Calculated properties

formula & space group & system & method & remark & result & experimental value \\
\hline
CaPtAuAl2 & P4/nmm & (100) surface, 6.4 Å film & r2SCAN+SOC & doubtful & density of states within about 0.2 eV of the Fermi level 0.350 states/eV per atom & - \\
Sc$_{2}$N & I4$_{1}$/amd, no. 141 & - & PET-OMAD-S (machine-learned potential) & - & formation energy -1.43 eV per atom & - \\
chalcopyrite zinc germanium arsenide & - & W$_{Zn}$, 1 out of 8 & r2SCAN+rVV10 & - & substitution energy 3.24 eV & - \\
MnRuNiGa & F$\bar{4}$3m, no. 216 & - & HISS & - & theoretical band gap 0.00 eV & - \\
Co$_{3}$Si & P6$_{3}$/mmc, no. 194 & Mn$_{Co}$, 1 out of 18 & LDA & - & density of states within about 0.4 eV of the Fermi level 1.336 states/eV per atom; spin polarisation near the Fermi level 0.10 %; net spin moment of the cell 2.683 μB; largest spin moment on one atom 1.769 μB & - \\
Mg$_{2}$HgZnSe$_{4}$ & Cm, no. 8 & - & GGA-PBEsol & - & volume 25.9 Å³ per atom & - \\
ordered FrBr$_{0.4}$I$_{0.6}$ & C2/m, no. 12 & (110) facet, 15.2 Å thick & HSE & - & electron affinity 1.57 eV & - \\
Pt$_{3}$Cu$_{4}$ & I4/mmm, no. 139 & - & PET-OMat-S (machine-learned potential) & - & bulk modulus 181 GPa & - \\
strontium yttrium tantalate & P2$_{1}$/c, no. 14 & (010) facet, 11.7 Å thick & BEEF-vdW & doubtful: it includes the strain energy of another functional's geometry & surface energy 1.16 J/m² & - \\
SrAl$_{3}$Si & I4mm, no. 107 & V$_{Sr}^{0}$, 45-atom simulation cell, with respect to the elemental phases & HSE & doubtful: it includes the strain energy of another functional's geometry & formation energy 2.18 eV & - \\
zinc diphosphide & Pna2$_{1}$, no. 33 & - & mBJ & - & onset of strong absorption (10 per μm) 2.968 eV; reflectance at 589 nm 26.08 %; refractive index at 589 nm 3.087; extinction coefficient at 589 nm 0.000; refractive index at 193 nm 2.275; extinction coefficient at 193 nm 2.503 & ZnP2 (P41212): refractive index 3.115 (single crystal, at 632.8 nm, along c, 293 K) \\
In2Ga4PAs5 & P3m1 & Pb substituting for In (next to 1 As and 3 P), 1 in 8 & DSH & doubtful & net spin moment of the cell 0.000 μB; largest spin moment on one atom 0.000 μB & - \\
Ir$_{3}$Co & P$\bar{6}$m2, no. 187 & (11$\bar{2}$0) facet, 6.7 Å thick & optB88-vdW & - & magnetic moment 0.45 μB per atom & - \\
BaCaZn$_{2}$Sn$_{2}$ & P$\bar{3}$m1, no. 164 & Sn$_{Zn}^{0}$, 24-atom simulation cell, with respect to the elemental phases & HSE & doubtful: it includes the strain energy of another functional's geometry & formation energy 0.48 eV & - \\
Ag2AuVS4 & I-42m & - & MACE-MPA-0 (machine-learned potential) & - & elastic constant C11 60.26 GPa; elastic constant C12 46.18 GPa; elastic constant C13 45.05 GPa; elastic constant C33 60.08 GPa; elastic constant C44 12.66 GPa & - \\
MnP-type vanadium monosulfide & - & - & r²SCAN & - & volume 13.5 Å³ per atom & volume 14.11 Å³/atom (diffraction) \\